Simulation summary

Within LDA, tetragonal SrAg2Si2 (I4/mmm, no. 139) is found to have a volume of 19.1 Å³/atom. In the lab, SrAg2Si2 (I4/mmm) shows a volume of 20.11 Å³/atom (diffraction).
rhombohedral W4Ti (R-3m, no. 166) was studied in PET-OMat-S (machine-learned potential), where its volume equals 16.1 Å³/atom.